## Nb2IrGa3 in R-3m
DFT-HSE06 results
mean density of states in a window of roughly ±0.2 eV centred on E_F: 0.450 states/eV per atom

## L10 VIr in P4/mmm
DFT-HSE06 results
mean density of states in a window of roughly ±0.2 eV centred on E_F: 0.769 states/eV per atom
Fermi-surface average of v_F: 5.814 10⁵ m/s
G_VRH: 133.4 GPa
Young's modulus E in the Hill approximation: 350.7 GPa
C11: 541.2 GPa
C12: 189.9 GPa

## LuCuO3 in Pbcm, orthorhombic
DFT-r2SCAN results
density ρ: 8.170 g/cm3
mean distance to the closest neighbouring atom: 1.907 Å
lattice parameter a: 3.674 Å
lattice parameter b: 12.10 Å
unit cell dimension c: 5.243 Å
mean Lu-site bond distance (CN = 8): 2.335 Å

## Fe7Ni2 in P-3m1, trigonal, +3.6% biaxial strain in the (0001) plane
DFT-PBEsol results
strain energy per atom: 35.68 meV/atom
direction-averaged in-plane stress σ_ip (positive for tension): 13.73 GPa

## scheelite-type BaMoO4 in I41/a, -3% uniaxial strain along [100]
DFT-HSE06 results
unit cell dimension c: 12.89 Å
density ρ: 4.926 g/cm3
mean distance to the closest neighbouring atom: 1.925 Å
shortest bond length from Ba to its first coordination sphere: 2.745 Å
maximum distance from Ba to its first-shell neighbors: 2.790 Å
mean transverse strain ε_trans: 1.133 %
lab value: unstrained BaMoO4 (I41/a): density 4.975 g/cm³ (298 K); unstrained BaMoO4 (tetragonal, I41/a): a = 5.608, c = 12.702 Å (solid-state reaction at 900 C for 15 h, powder XRD)

## Ga3AlPAs3 in P3m1, trigonal, -1% biaxial strain in the (10-10) plane
GW (G₀W₀@PBEsol) results
theoretical E_g (direct): 1.507 eV

## Ca2BiPO6 in Cmc2_1, orthorhombic
DFT-PBEsol results
cell volume per atom: 13.9 Å^3/atom

## VNiSi in Pnma, orthorhombic
DFT-r2SCAN results
lattice parameter a: 5.975 Å
lattice parameter b: 3.492 Å
unit cell dimension c: 6.886 Å
density ρ: 6.368 g/cm3
mean distance to the closest neighbouring atom: 2.330 Å
shortest bond length from Si to its first coordination sphere: 2.243 Å
lab value: a = 5.956 Å (powder, Guinier X-ray diffraction, on the paper's own axes)

## Ag3P11 in Cm, monoclinic, at 4.5 GPa
vdW-DF3-opt1 results
directionally averaged hole effective mass (harmonic mean): 0.334 m_0

## LaPdPtGe2 in F222, orthorhombic, I-4m2 order
r²SCAN+SOC results
mean density of states in a window of roughly ±0.4 eV centred on E_F: 0.580 states/eV per atom

## Hf3S5Se in Cm, monoclinic, +1.5% shear strain between [010] and [100]
rev-vdW-DF2 results
remark: doubtful
effective mass of electrons: 0.54 m_0

## delta-WN in P-6m2, +6.75% shear strain between [0001] and [1-100]
OFR2 results
mean density of states in a window of roughly ±0.2 eV centred on E_F: 0.541 states/eV per atom
Fermi-surface average of v_F: 6.408 10⁵ m/s
strain energy per atom: 16.13 meV/atom
shear stress τ: 7.218 GPa

## Nb2Sn3Pb in Fdd2, orthorhombic
DFT-HSE06 results
cell volume per atom: 22.6 Å^3/atom

## Al2NP in Pmma, orthorhombic
HSE06+D3(BJ) results
remark: doubtful: the cells may differ in a second way, such as a distortion that only some of them made, so their differences needn't come from the stated change
theoretical E_g (direct): 1.130 eV

## Y3Ir2AgIn3 in P-62m, hexagonal
EV93 results
mean density of states in a window of roughly ±0.2 eV centred on E_F: 0.638 states/eV per atom

## SrEu4Ag5 in P4/mmm
PET-OMat-S (machine-learned potential) results
C44: 17.65 GPa
Poisson's ratio from the Hill-averaged bulk and shear moduli: 0.318
longitudinal wave speed c_L in a polycrystal: 2.722 km s⁻¹
S-wave velocity of the polycrystalline material: 1.405 km s⁻¹
elastic Debye temperature θ_D: 153.0 K

## BaIn in P-1, triclinic
DFT-r2SCAN results
mean density of states in a window of roughly ±0.4 eV centred on E_F: 0.677 states/eV per atom

## CdHg4Se3STe in C2221, -2% biaxial strain in the (010) plane
DFT-r2SCAN results
lattice parameter a: 6.097 Å
lattice parameter b: 31.70 Å
unit cell dimension c: 6.097 Å
density ρ: 7.392 g/cm3
mean distance to the closest neighbouring atom: 2.628 Å
shortest bond length from Te to its first coordination sphere: 2.805 Å

## Li2Lu2Pd2SnSi in R3m, rhombohedral
DFT-PBEsol results
theoretical band gap E_g: 0.46 eV

## TiMo2TaSi4 in Pmm2, orthorhombic
DFT-r2SCAN results
lattice parameter a: 3.123 Å
lattice parameter b: 7.958 Å
unit cell dimension c: 4.785 Å
density ρ: 7.443 g/cm3
mean distance to the closest neighbouring atom: 2.592 Å
shortest bond length from Si to its first coordination sphere: 2.564 Å

## MgCdHg2Te4 in I-42m, tetragonal
B3LYP results
cell volume per atom: 36.9 Å^3/atom

## RuCu3Al4 in P4/mmm, tetragonal
MACE-MPA-0 (machine-learned potential) results
ΔE_f: -0.35 eV per atom

## GeSi2C2 in R3m, rhombohedral
DFT (LDA) results
remark: doubtful: it includes the strain energy of another functional's geometry
ΔE_f: 0.17 eV per atom

## LiRhNiGa in F-43m, cubic
DFT-r2SCAN results
lowest optical phonon frequency at Γ (imaginary shown as negative): 192.8 cm^-1

## Cr3Se4 in P-1, triclinic, -1.5% biaxial strain in the (001) plane
HISS results
highest spin magnetic moment among all atomic sites: 3.348 Bohr magnetons
lab value: unstrained Cr3Se4 (C2/m): ordered moment 3 μB (for Cr, 4.2 K, Cr II site)

## cubic Laves phase NbCr2, -1% uniaxial strain along [110]
DFT-r2SCAN results
cell volume per atom: 13.6 Å^3/atom
lab value: unstrained NbCr2 (Fd-3m): volume 14.13 Å³/atom (diffraction)

## Nb6Mo5Ti in Immm, orthorhombic
SOGGA11 results
ΔE_f: -0.11 eV per atom

## CoPt7 in Fm-3m, cubic, spins alternating (111) planes
DFT-PBEsol results
density ρ: 20.27 g/cm3
mean distance to the closest neighbouring atom: 2.742 Å

## TeAsI in C2/m, monoclinic
LAK results
remark: doubtful: it includes the strain energy of another functional's geometry
ΔE_f: -0.12 eV per atom

## Sr2NaO2I in R-3m
SevenNet-l3i5 (machine-learned potential) results
remark: without LO-TO splitting
maximum zone-center phonon frequency (no LO-TO splitting): 433 cm^-1

## Ta2NiAs in P2_1/m, monoclinic
optB86b-vdW results
mean density of states in a window of roughly ±0.2 eV centred on E_F: 0.521 states/eV per atom

## Cs2SeI6 in Fm-3m, cubic
WC results
effective mass of electrons: 0.26 m_0